Calculated properties

We ran HSE06 on Mn3Ca2O8 in C2/m, no. 12 (remark: not the ground state) and found that its largest local spin magnetic moment μ_spin is 2.768 μ_B. When Mn3Ca2O8 (C2/m) is measured, the ordered moment is 2.5 μB (for Mn, 4 K, neutron powder diffraction).
We ran LDA on a (100) film of Sr2NiO3Cl (about 8 Å thick, with V for the outermost Ni) and found that its largest local spin magnetic moment μ_spin is 1.399 μ_B.
When the (11-20) surface plane of NiCo4Fe in P3m1, no. 156 (3.7 Å thick film) is calculated with r²SCAN, the largest local spin magnetic moment μ_spin is 3.204 μ_B.
When MnCaF6 in C2/m, no. 12 is calculated with HSEsol, the largest local spin magnetic moment μ_spin is 2.639 μ_B.
When a neutral zinc antisite on the tellurium site (site 5 of 5) in Zn4Mg2SeTe5 in P3m1, no. 156 (36-atom supercell) is calculated with r²SCAN, the largest local spin magnetic moment μ_spin is 0.215 μ_B.
When the (11-20) surface plane of VCrRbCl6 in P312, no. 149 (6.2 Å thick film) is calculated with HSE06, the largest local spin magnetic moment μ_spin is 3.524 μ_B.
We ran HSE06 on the (001) surface plane of NiAgO2 in C2/c, no. 15 (5.0 Å thick film) and found that its largest local spin magnetic moment μ_spin is 0.960 μ_B.
We ran rSCAN on MnMgRb2F6 in P4/mmm, no. 123 (remark: not the ground state) and found that its largest local spin magnetic moment μ_spin is 4.614 μ_B.
When trirutile VTa2O6 is calculated with mBEEF (remark: not the ground state), the largest local spin magnetic moment μ_spin is 2.504 μ_B.
We ran r2SCAN+rVV10 on the (11-20) surface plane of AlCrF6 in R-3, no. 148 (9.9 Å thick film) and found that its largest local spin magnetic moment μ_spin is 2.541 μ_B.
When the (100) surface plane of CrInO3 in Pnma, no. 62 (8.0 Å thick film) is calculated with HISS (remark: not the ground state), the largest local spin magnetic moment μ_spin is 2.598 μ_B.
When Ca substituting for Na in Cs2NaCoF6 in R-3m (1 in 4) is calculated with r²SCAN (remark: doubtful: the run may have ended in a false, metastable or unconverged electronic or spin state), the largest local spin magnetic moment μ_spin is 3.185 μ_B.
We ran r²SCAN on a nitrogen dopant on an oxygen site (3-fold site) in artroeite (H2PbAlO2F3) (1 in every 8 substituted) (remark: doubtful: the result may have an error that comes from the set-up or the analysis) and found that its largest local spin magnetic moment μ_spin is 0.274 μ_B.
We ran r²SCAN on Y2NiF8 in C2/m and found that its largest local spin magnetic moment μ_spin is 1.753 μ_B.
When the (11-20) surface plane of V2BaF6 in P-31m, no. 162 (11.0 Å thick film) is calculated with HISS (remark: not the ground state), the largest local spin magnetic moment μ_spin is 2.465 μ_B.
We ran HSE06 on wolframite-type VFeO4 (remark: not the ground state) and found that its largest local spin magnetic moment μ_spin is 4.067 μ_B. When VFeO4 (P-1) is measured, the ordered moment is 4.51 μB (for Fe, the largest of three sites, along the ellipse's major axis, at 2 K, by neutron diffraction).